HSEsol predicts that LiYH4 (lithium yttrium hydride) (space group Pban) has a calculated minimum direct band gap of 3.48 eV, a calculated band gap with SOC of 3.07 eV, a ρ_calc of 2.61 g/cc and an energy relative to competing phases of 111 meV/atom. r2SCAN gives LaAlN2 (lanthanum aluminum nitride) (space group P3121) a bulk elastic modulus of 150 GPa. r2SCAN predicts that Fe6GeSb3 (space group P63/m) has an average surface energy γ_avg of the Wulff particle of 0.57 J/m², a flatness of the Wulff construction of 1, an elongation ratio of the Wulff shape of 2.14, a degree of sphericity of the equilibrium crystal habit of 0.87 and a formation energy of a 5-nanometer particle of 0.184 eV/atom. r2SCAN gives CrNb4Te4 (space group I4/m) (no spin) an enthalpy of formation of -0.39 eV/atom. r2SCAN+rVV10 gives RbAlTe2 (rubidium aluminum telluride) (space group C2/c) a bulk elastic modulus of 23 GPa. r2SCAN+rVV10 predicts that In3P4S16Tl(110) surface (space group P-4) (remark: about 0.3 eV less on a face of like energy) has an ionization potential (semilocal DFT) of 6.75 eV and an electron affinity E_ea calculated with a semilocal XC functional of 4.88 eV. r2SCAN gives Gd9BiO15 (gadolinium bismuth oxide) (space group P-1) an average volume per atom of 15.0 Å³/atom. r2SCAN+rVV10 gives red mercuric iodide(113) surface a surface energy σ of 0.22 J/m². PBEsol predicts that HfCu6Ga2Al2Ge2 (space group Immm) has a shear modulus μ of 58 GPa and a tensile modulus of 150 GPa. r2SCAN+rVV10, for its lowest face gives Ba4Bi3 intermetallic (space group I-43d) a γ_s of 0.51 J/m² and a surface IP of 2.57 eV. r2SCAN+rVV10 predicts that GaCr3Te8 (gallium chromium telluride) (space group R-3m) has an average volume per atom of 27.7 Å³/atom. r2SCAN+rVV10 predicts that HfMoCo2Si2 (hafnium molybdenum cobalt silicide) (space group Cmc21) has an average volume per atom of 12.8 Å³/atom. r2SCAN predicts that PbMg2O4 (lead magnesium oxide) (space group Imma) has a ρ_calc of 6.16 g/cc, an energy relative to competing phases of 38 meV/atom and a cohesion energy of 4.61 eV/atom. r2SCAN predicts that Cd3Al7B12 (cadmium aluminum boride) (space group P3m1) has a ρ_calc of 4.64 g/cc, an energy relative to competing phases of 32 meV/atom, a cohesion energy of 4.69 eV/atom and a DOS at the Fermi level of 0.17 per eV per atom. HSE06 gives ordered Cd0.25Zn0.75S (space group Pmn21) a calculated minimum direct band gap of 3.06 eV. In the lab, Cd0.25Zn0.75S (alloy, P63mc) shows a band gap of 3.2 eV (film, optical absorption). GW (G0W0@r2SCAN) gives HO5Rb5Si (space group C2/m) a calculated energy gap of 5.58 eV. r2SCAN+rVV10 gives a (100)-oriented surface of CsAg2VO4 (cesium silver vanadium oxide) (space group I-42m) (atoms: as cut) an ionization potential (semilocal DFT) of 6.09 eV and an electron affinity E_ea calculated with a semilocal XC functional of 4.18 eV. PET-MAD, in a cluster expansion on structures that the potential relaxed and DFT didn't predicts that Ac7BaSb5SeTe2 (space group P4/mmm) (pair: Se Te) has a fraction of antisite defects at 1000 K (ML potential cluster expansion) of 66.7 % and an ordering energy ΔE_ord (CE trained on ML potential energies) of -6 meV/atom. HSE06 gives LaNd2TaO7 (lanthanum neodymium tantalum oxide) (space group Cmcm) (elements: La and Nd) a lowest E_f(La_Nd + Nd_La) of 0.13 eV. r2SCAN+rVV10 predicts that ordered MgTe0.2Se0.6S0.2(201) surface (space group Cm) has a surface energy σ of 0.60 J/m². r2SCAN predicts that ZrCu4Al intermetallic (space group F-43m) has an enthalpy of formation of -0.20 eV/atom. the study of doping limits (r2SCAN+rVV10, against HSE06's band edges) gives B7C2N7 (space group Cm) an E_pin(p-type) − E_VBM of -0.87 eV and an E_CBM − E_pin for n-type doping of -0.04 eV. r2SCAN predicts that a (10-2)-oriented surface of TaNb4S4 (tantalum niobium sulfide) (space group Pm) has a surface energy σ of 1.31 J/m². r2SCAN predicts that CaYGe2 (calcium yttrium germanide) (space group Cmcm) has an enthalpy of formation of -0.75 eV/atom.